Task: estimate the DFT (r2SCAN) result for GaY2LaO6 (space group P21, #4).
Answer: E_f -3.40 eV atom⁻¹

Task: estimate the DFT (r2SCAN) result for Fe3Zn3Ge4 (space group Im-3m).
Answer: density 6.99 g/cm³, energy relative to competing phases 280 meV/atom, cohesive energy 3.14 eV atom⁻¹ and DOS at EF 0.49 per eV per atom

Task: estimate the r2SCAN+rVV10 result for TaSnGaO6 (space group Pna21, #33).
Answer: E_f -2.46 eV atom⁻¹

Task: estimate the DFT (r2SCAN) result for RuCu (space group P-3m1).
Answer: atomic volume 12.7 Å^3/atom

Q: What does DFT (r2SCAN) give for ZrTiVCrGe2 (space group P21/m)?
A: The shear modulus is 83 GPa and the E is 204 GPa.

Task: estimate the DFT (r2SCAN) result for Mg3ScAlN4 (space group Pna21).
Answer: density 2.99 g/cm³, energy relative to competing phases 68 meV/atom and cohesive energy 4.84 eV atom⁻¹

Measurements on NbS2 (phase not stated) find a formation enthalpy of -356 kJ/mol (298.15 K).
Task: estimate the DFT (r2SCAN) result for 2H-NbS2.
Answer: E_f -1.21 eV atom⁻¹

Task: estimate the hybrid DFT (HSE06) result for NbCu3Te4 (space group P3m1, #156).
Answer: calculated band gap 0.00 eV

Q: What does r2SCAN+U+rVV10 give for FeGeF7 (space group P21/c, #14)?
A: The atomic volume is 11.7 Å^3/atom.

Task: estimate the DFT (r2SCAN) result for Zn3Pr (space group Pnma, #62).
Answer: shear modulus 30 GPa and E 78 GPa

Task: estimate the DFT (r2SCAN) result for Mg5Rh(CN2)6 (space group C2/m).
Answer: site magnetic moment (max.) 0.61 Bohr magnetons, net magnetization 0.00 T and ferromagnetic stabilization energy relative to the lowest competing magnetic order -9.5 meV per magnetic atom

Task: estimate the r2SCAN+rVV10 result for Cd3TeO5 (space group P21).
Answer: atomic volume 13.7 Å^3/atom

Q: What does r2SCAN+rVV10 give for MgAuInSe2 (space group P21/m)?
A: The atomic volume is 22.9 Å^3/atom.

Task: estimate the DFT (r2SCAN) result for RbNbO3 (space group P63mc).
Answer: net spin moment 0.00 μB/atom

Q: What does r2SCAN+DMFT at 600 K with J = 1.15 eV and a fixed double counting give for orthorhombic Mn2B (j: 1.15, double counting: fixed, bands: r2scan, kelvin: 600)?
A: The share of the density of states projected onto magnetic ions at the poorer gap edge in dynamical mean-field theory (0 if there is no gap or a wide band sets it) is 0.00 %.

Task: estimate the r2SCAN+rVV10 result for CrPt3CuS5 (space group C2/m, #12).
Answer: E_f -0.55 eV atom⁻¹

Task: estimate the DFT (r2SCAN) result for Ga2MgGeO6 (space group P2/c, #13).
Answer: density 5.16 g/cm³ and cohesive energy 4.99 eV atom⁻¹

Task: estimate the DFT (r2SCAN) result for Pt2TaB (space group P-3m1, #164).
Answer: atomic volume 13.3 Å^3/atom

Q: What does DFT (r2SCAN) give for IrAu2O3 (space group Pmn21, #31) (remark: the magnetic order is undecided)?
A: The site magnetic moment (max.) is 0.22 Bohr magnetons, the net magnetization is 0.01 T, the magnitude of the spin polarisation P at the Fermi energy is 3 % and the ferromagnetic stabilization energy relative to the lowest competing magnetic order is 0.0 meV per magnetic atom.

Q: What does r2SCAN+U give for Mo8O21 (space group C2)?
A: The atomic volume is 14.5 Å^3/atom.

Experimentally, V2O5 (Pmmn) has a volume of 12.91 Å³/atom (diffraction).
Q: What does r2SCAN+rVV10 give for V2O5 (space group Pnma, #62)?
A: The atomic volume is 12.1 Å^3/atom.

Task: estimate the r2SCAN+rVV10 result for GaLiP4O12 (space group Pbcn, #60).
Answer: net spin moment 0.00 μB/atom

Task: estimate the r2SCAN+U result for CoLiBr2F (space group Ibam, #72).
Answer: density 3.58 g/cm³ and energy relative to competing phases 65 meV/atom

Task: estimate the DFT (r2SCAN) result for Ag3BaP (space group Cmcm, #63).
Answer: E_f -0.49 eV atom⁻¹

Q: What does DFT (r2SCAN) give for MnAl3N4 (space group Cm)?
A: The bulk modulus B0 is 197 GPa.

Q: What does r2SCANh give for VFeO3 (space group R3c, #161)?
A: The atomic volume is 10.0 Å^3/atom.

Q: What does DFT (r2SCAN) give for RuCrSrBaO6 (space group P63mc, #186)?
A: The ferromagnetic stabilization energy relative to the lowest competing magnetic order is -374 meV per magnetic atom.

Task: estimate the DFT (r2SCAN) result for LaF3 (space group Fm-3m, #225).
Answer: clamped-ion permittivity ε∞ computed with the r2SCAN functional 3.09

Q: What does DFT (r2SCAN) give for SrIn2WTe6 (space group P-1)?
A: The atomic volume is 36.4 Å^3/atom.

Task: estimate the DFT (r2SCAN) result for CuLaBa3As4 (space group Pm, #6).
Answer: E_f -1.24 eV atom⁻¹

Q: What does hybrid DFT (HSE06) give for V4O5 (space group I4/m, #87) (element: Li)?
A: The average binding energy of interstitial Li is 1.53 eV, the average Li insertion potential vs. Li metal is 1.53 V, the volume expansion upon Li insertion is 4.0 % and the calculated bandgap of the Li-filled structure is 1.01 eV.

When Rb2Te (phase not stated) is measured, the band gap is 3.3 eV.
Task: estimate the hybrid DFT (HSE06) result for antifluorite Rb2Te.
Answer: calculated band gap 2.71 eV